Calculated properties

Formula & Symmetry & Case & Method & Remark & Result & experimental value \\
\hline
TiNiGeSi & Pm & - & PBEsol & - & ΔEf -0.46 eV atom⁻¹ & - \\
orthorhombic SiSe2 & Ibam & -1.5% biaxial strain in the (001) plane & rev-vdW-DF2 & - & directionally averaged hole effective mass (harmonic mean) 1.111 m_e & - \\
Ta2Nb3N5 & R-3m & - & PBEsol & - & volume 10.5 A^3/atom & - \\
Cu2ScAlO4 & P-6m2 & biaxial ε∥ = +3%, (11-20) plane & PBEsol & - & ε⊥ (normal to the (11-20) plane) -2.117 % & - \\
SnSi3C4 & P-43m & -0.5% biaxial strain in the (111) plane & PBEsol & - & volume 11.5 A^3/atom & - \\
In4P3Cl3 & P-1 & biaxial ε∥ = +1%, (001) plane & PBE+D3(BJ) & - & longest center-to-vertex distance in the Cl coordination polyhedron 2.880 angstrom; ε⊥ (normal to the (001) plane) -0.581 % & - \\
FeMoPAs & P3m1 & - & PBE & doubtful: it includes the strain energy of another functional's geometry & ΔEf -0.32 eV atom⁻¹ & - \\
rutile GeO2 & P42/mnm & - & r2SCAN & - & elastic tensor component C33 613.6 GPa; elastic tensor component C44 161.4 GPa; Poisson's ratio (Hill) 0.265; vL (polycrystal) 8.750 km/s; speed of sound (shear waves, polycrystal) 4.946 km/s; Debye temperature (elastic) 775.7 K & C33 = 599.4 GPa (rutile structure, 298 K), C44 = 161.5 GPa (single crystal, ultrasonics), Poisson's ratio = 0.256 (rutile, 293 K, Hill average of single-crystal elastic constants, ultrasonic pulse), longitudinal speed of sound = 8.56 km/s (rutile, 298 K), transverse speed of sound = 4.85 km/s (rutile, polycrystal), Debye temperature = 870 K (tetragonal) \\
AgAu6Al5 & P3m1 & - & PBEsol & - & density of electronic states g(E) within roughly 0.4 eV on either side of the Fermi level 0.319 states/eV per atom & - \\
RuCuAl4 & Cmmm & - & optB88-vdW & - & density of electronic states g(E) within roughly 0.2 eV on either side of the Fermi level 0.361 states/eV per atom & - \\
Cd3SbAs & Cmme & - & PBEsol & - & longest center-to-vertex distance in the Cd coordination polyhedron 3.442 angstrom & - \\
Li8SnO6 & R-3 & -1% biaxial strain in the (10-10) plane & PET-OMat-S (machine-learned potential) & - & ΔE vs. the undeformed cell 1.054 meV/atom; direction-averaged in-plane stress σip (positive for tension) -1.946 GPa & - \\
CdZnCl2Br2 & Cm & - & PBE+D3(BJ) & - & volume 25.2 A^3/atom & - \\
rutile MgF2 & P42/mnm & -3.6% biaxial strain in the (001) plane & LDA & - & calculated minimum vertical band gap 7.293 eV & unstrained MgF2 (P42/mnm): band gap = 12.4 eV (reflectance) \\
PdRu & P4/mmm & in the NiRu lattice & PBE & - & elastic tensor component C13 415.2 GPa; elastic tensor component C33 653.0 GPa; elastic tensor component C44 288.7 GPa; Poisson's ratio (Hill) 0.321; vL (polycrystal) 7.410 km/s; speed of sound (shear waves, polycrystal) 3.807 km/s & - \\
SnHfSi2O8 & Imm2 & biaxial ε∥ = +0.8%, (001) plane & r2SCAN & - & longest center-to-vertex distance in the Hf coordination polyhedron 2.059 angstrom; ε⊥ (normal to the (001) plane) -0.417 % & - \\
LiAgGa2 & Fm-3m & - & PBEsol & without LO-TO splitting & highest optical phonon frequency at Γ 296 cm-1 & - \\
CaAl2Si2-type BaCd2As2 & - & - & PBEsol & - & bulk modulus B0 51 GPa & - \\
wurtzite SiGe & - & - & LDA & - & elastic tensor component C33 205.1 GPa; elastic tensor component C44 49.24 GPa; Poisson's ratio (Hill) 0.209; Vickers hardness predicted by an empirical model 9.386 GPa; vL (polycrystal) 6.445 km/s; speed of sound (shear waves, polycrystal) 3.910 km/s & - \\
InAl3N4 & Cm & under uniaxial strain of +1.5% in the [010] direction & LAK & doubtful & directionally averaged hole effective mass (harmonic mean) 1.675 m_e & - \\
MgSn3O4 & - & freestanding sheet & r2SCAN & doubtful & ionization potential (IP) 5.60 eV & - \\
rock-salt lutetium monosulfide & Fm-3m & - & optB88-vdW & - & bulk modulus B0 113 GPa & - \\
CdS & P63mc & +1% biaxial strain in the (10-10) plane & PBEsol & - & calculated energy band gap 0.86 eV & unstrained CdS (phase not stated): band gap = 2.42 eV (direct, bulk) \\
CoPtPd2Si4 & Pm & in the CoPtNi2Si4 lattice & PBE & - & nearest-neighbor distance averaged over all atoms 2.312 angstrom; average of the 10 shortest interatomic distances from the Pd site 2.569 angstrom & - \\